DFT results

AgMn2InTe4 (space group I-42m)
functional: DD-RSH-CAM
calculated E_g: 2.14 eV

SrCaZn2Cl8 (space group I-4), +5.4% shear strain between [001] and [110]
functional: DD-PBE0
calculated E_g: 7.35 eV

BaSrAg2S2Se (space group Cm)
functional: vdW-DF3-opt2
calculated E_g: 0.94 eV

Mg3CdTe4 (space group P-43m)
functional: M11
calculated E_g: 6.99 eV
measured: Mg3CdTe4 (alloy, F-43m): band gap = 2.8 eV (film)

YZrC2 (space group P4/mmm)
functional: HISS
calculated E_g: 0.00 eV

BaSrCa4P4 (space group C2/m)
functional: mBEEF
calculated E_g: 2.19 eV

Sc3Pd2Ga3Si (space group P-62m)
functional: TM
calculated E_g: 0.00 eV

Cu5Ga (space group Cmmm), +1% biaxial strain in the (001) plane
functional: r2SCAN
calculated E_g: 0.00 eV

BaHfF6 (space group R-3m)
functional: HSE06
calculated E_g: 9.25 eV

MgCd2Se3 (space group Cmc21)
functional: B3LYP
calculated E_g: 2.56 eV

Fr4ZnAs2 (space group R-3m), on the lattice of Fr4ZnP2
functional: TASK
calculated E_g: 2.15 eV

Cs2KOI (space group P4/mmm)
functional: sX-LDA
calculated E_g: 1.13 eV

LaY3Pd4O10 (space group Pm), -2.4% biaxial strain in the (001) plane
functional: optB88-vdW
calculated E_g: 1.37 eV

antiperovskite Mn4N (space group Pm-3m), at 6 GPa
functional: HSE03
calculated E_g: 0.00 eV

wurtzite ZnSe (space group P63mc), -0.5% uniaxial strain along [11-20]
functional: r2SCAN
calculated E_g: 1.90 eV
measured: unstrained ZnSe (wurtzite, P63mc): band gap = 2.8 eV (0 K, direct)

Na2PbCdCl6 (space group R3), +1% uniaxial strain along [1-100]
functional: vdW-DF-cx
calculated E_g: 3.40 eV

BaHSCl (space group P63mc)
functional: DD-r2SCANH
calculated E_g: 6.25 eV

Sn3Ge2Si3 (space group Cm)
functional: r2SCAN+rVV10
calculated E_g: 0.17 eV

Na2SrO2 (space group P-3m1)
functional: r2SCAN
calculated E_g: 3.40 eV

V2O5 (space group P-1), +1% uniaxial strain along [100]
functional: DD-r2SCANH
calculated E_g: 3.84 eV
measured: unstrained V2O5 (orthorhombic Pmmn): optical gap = 2.11 eV (powder, 300 K, UV-vis diffuse reflectance)

YZr3Al8 (space group P3m1)
functional: HSE06
calculated E_g: 0.00 eV

CuCd2GaSe4 (space group I-4), -2.4% biaxial strain in the (110) plane
functional: r2SCAN
calculated E_g: 0.50 eV

Co3Pt6Ni2Pd (space group P-1)
functional: r2SCAN
calculated E_g: 0.00 eV

InScAl3N5 (space group R3m)
functional: HSE12
calculated E_g: 3.15 eV

BaCaZnTe3 (space group Cmcm)
functional: PBEsol
calculated E_g: 1.17 eV

HfTaAlC (space group P-6m2), on the lattice of TiTaAlC
functional: HSE06
calculated E_g: 0.00 eV

NiCu5Sn2 (space group Amm2), on the lattice of AgCu5Sn2
functional: vdW-DF-cx
calculated E_g: 0.00 eV

Sc6O (space group P-31m), at 0.5 GPa
functional: PBEsol
calculated E_g: 0.00 eV

Sc2PbTiO6 (space group R3), +2.4% biaxial strain in the (0001) plane
functional: DD-r2SCANH
calculated E_g: 4.09 eV

RbNaMg2P2 (space group P4mm)
functional: HSE06
calculated E_g: 2.01 eV

ZnHfAs2 (space group R-3m)
functional: HSE06
calculated E_g: 0.00 eV

ZrSnO4 (space group Cmmm), at 4 GPa
functional: GW (G0W0 from PBE)
calculated E_g: 3.96 eV